DFT results

ordered Mg<sub>0.25</sub>Cd<sub>0.25</sub>Zn<sub>0.5</sub>S (No. 156), under uniaxial strain of -1% in the [0001] direction; DFT-PBEsol (remark: doubtful: the cell isn't fully relaxed); volume 22 Å³ per atom
MgInGaO<sub>4</sub> (No. 74); DFT-PBEsol; volume 12 Å³ per atom
ditungsten carbide (W<sub>2</sub>C) (No. 58); DFT-PBEsol; volume 12 Å³ per atom
HfTi2N3 (I4/mmm), -1.2% biaxial strain in the (100) plane; SevenNet-0 (machine-learned potential); volume 10 Å³ per atom
ordered MgGe<sub>0.5</sub>Si<sub>0.5</sub>O<sub>3</sub> (No. 9), biaxially strained by +2.4% in the (010) plane; DFT-PBEsol; volume 11 Å³ per atom
wurtzite InP (P63mc), +4.5% uniaxial strain along [0001]; DFT-PBEsol; volume 26 Å³ per atom [observed: unstrained InP (F-43m): volume 25.41 Å³/atom (diffraction)]
Cd2PbGeAs4 (I-4); DFT-r2SCAN; volume 28 Å³ per atom
TiVZn<sub>6</sub> (No. 123), under uniaxial strain of +1% in the [110] direction; PET-MAD-S 1.6 (machine-learned potential); volume 14 Å³ per atom
HfNi<sub>4</sub>Sn (No. 216), biaxially strained by -2% in the (001) plane; DFT-PBEsol; volume 13 Å³ per atom
BeAl (No. 187); DFT (LDA); volume 12 Å³ per atom
zinc thiogallate (ZnGa<sub>2</sub>S<sub>4</sub>) (No. 111); DFT-PBEsol; volume 20 Å³ per atom
θ-Al2Cu (I4/mcm), at 6 GPa; DFT-PBEsol; volume 14 Å³ per atom [observed: Al2Cu (I4/mcm) at ambient pressure: volume 14.96 Å³/atom (diffraction)]
titanium dioxide (TiO<sub>2</sub>) (No. 154); PET-MAD-S 1.6 (machine-learned potential); volume 20 Å³ per atom [observed: TiO2 (P42/mnm): volume 10.39 Å³/atom (diffraction)]
ordered Sn<sub>0.5</sub>Ge<sub>0.5</sub>Te (No. 166); MACE-MPA-0 (machine-learned potential); volume 30 Å³ per atom
fcc titanium; DFT-PBE; volume 17 Å³ per atom [observed: Ti (P63/mmc): volume 17.66 Å³/atom (diffraction)]
SnGeBi<sub>2</sub>Te<sub>5</sub> (No. 160), biaxially strained by -1.5% in the (0001) plane; rev-vdW-DF2; volume 33 Å³ per atom
ilmenite-type zinc metagermanate, under uniaxial strain of -2% in the [1-100] direction; rigid-ion Morse (force field); volume 10 Å³ per atom
CdHg2Te3 (Imm2), -2.4% biaxial strain in the (001) plane; Stillinger-Weber (force field); volume 33 Å³ per atom
KNaGe<sub>7</sub> (No. 156); PET-OMat-S (machine-learned potential); volume 23 Å³ per atom
Fe<sub>2</sub>Co<sub>2</sub>Ni (No. 12); SevenNet-0 (machine-learned potential); volume 11 Å³ per atom
ordered Ge<sub>0.5</sub>Si<sub>0.5</sub>O<sub>2</sub> (No. 14), under uniaxial strain of -1% in the [001] direction; PET-OMAD-S+D3(BJ) (machine-learned potential); volume 8 Å³ per atom
Zr<sub>2</sub>AsN<sub>2</sub> (No. 139), at 2 GPa; DFT-r2SCAN; volume 16 Å³ per atom
aphthitalite (K<sub>1.5</sub>Na<sub>0.5</sub>SO<sub>4</sub>), at 10 GPa; DFT-PBEsol; volume 12 Å³ per atom [observed: K1.5Na0.5SO4 (P-3m1) at ambient pressure: volume 14.59 Å³/atom (diffraction)]
PdNi3GeSi3 (Pm); DFT-PBEsol; volume 13 Å³ per atom